First-principles data

Calculations on ordered Hf₀.₅Ti₀.₅Ru (P4/mmm) with r2SCAN yield a shear modulus of 109 GPa and a Young's modulus of 280 GPa.
Calculations on RbBiS2 (R-3m) with derived from the RPA on the volume (on r2SCAN's orbitals) yield a density by the RPA of 5.30 g/cm³.
Calculations on Ba₃Ca₂Si₂N₆ (C2/c) with diffusion Monte Carlo on cohesion (with LDA's fixed nodes) yield a cohesive energy by diffusion Monte Carlo of 4.87 eV per atom.
With r2SCAN+U+rVV10, we obtain for SrCo₄(TeO₃)₄Cl₂ (C2/c) a volume of 16 Å³ per atom.
Calculations on barium polonide (Fm-3m) with the RPA on formation and cohesion (on r2SCAN's orbitals) yield a formation energy by the RPA of -1.89 eV per atom and a cohesive energy by the RPA of 3.91 eV per atom.
With LAK, we obtain for KBe₄P₃ (P4/mmm) a net moment of 0.0 μB per atom.
Calculations on rock-salt calcium sulfide (Fm-3m) with r2SCAN yield a volume of 23 Å³ per atom. When CaS (Fm-3m) is measured, the volume is 23.03 Å³/atom (diffraction).
With r2SCAN+rVV10, we obtain for Li3Au2In3 (R3m) a volume of 18 Å³ per atom.